First-principles data

Cu1 Th2 (space group I4/mcm, tetragonal) by SevenNet-0 (machine-learned potential) (remark: without LO-TO splitting) => highest zone-center phonon 116 cm⁻¹
In2 P1 Sb1 (space group P-4m2, tetragonal) by DFT (PBEsol) (remark: without LO-TO splitting) => highest zone-center phonon 277 cm⁻¹
Cs1 Sc1 Se1 Te1 (space group Pmm2, orthorhombic) by SevenNet-l3i5 (machine-learned potential) (remark: without LO-TO splitting) => highest zone-center phonon 228 cm⁻¹
wurtzite indium phosphide by DFT (PBE) (remark: without LO-TO splitting) => highest zone-center phonon 314 cm⁻¹; vs experiment: InP (zinc blende, F-43m): highest zone-centre phonon = 305 cm⁻¹ (single crystal, 300 K, Raman scattering)
4H-silicon carbide (space group P6_3mc, hexagonal), +4.5% biaxial strain in the (0001) plane by DFT (PBEsol) (remark: without LO-TO splitting) => highest zone-center phonon 869 cm⁻¹; vs experiment: unstrained SiC (3-layer polytype, F-43m): highest zone-centre phonon = 795 cm⁻¹ (Raman)
anduoite (ruthenium diarsenide) by RPBE (remark: without LO-TO splitting) => highest zone-center phonon 287 cm⁻¹
O4 Pb1 V1 (space group I4_1/amd, tetragonal) by PET-OMat-S (machine-learned potential) (remark: without LO-TO splitting) => highest zone-center phonon 791 cm⁻¹
AgAl (space group Pmmn), +2.4% biaxial strain in the (010) plane by DFT (PBE) (remark: without LO-TO splitting) => highest zone-center phonon 266 cm⁻¹
Cd4 S3 Te2 Zn1 (space group I4mm, tetragonal) by MACE-MPA-0 (machine-learned potential) (remark: without LO-TO splitting) => highest zone-center phonon 293 cm⁻¹
Al4 As3 Sb1 (space group Pmm2, orthorhombic) by GFN1-xTB (tight binding) (remark: without LO-TO splitting) => highest zone-center phonon 358 cm⁻¹
Li1 Na1 S4 Sc2 (space group P4/mmm, tetragonal) by PET-OMAD-S (machine-learned potential) (remark: without LO-TO splitting) => highest zone-center phonon 387 cm⁻¹
SiGe (space group Amm2) by PET-MAD-S 1.6 (machine-learned potential) (remark: without LO-TO splitting) => highest zone-center phonon 467 cm⁻¹; vs experiment: Si0.5Ge0.5 (diamond-type random alloy, Fd-3m): highest zone-centre phonon = 490 cm⁻¹ (film, 300 K, Raman scattering)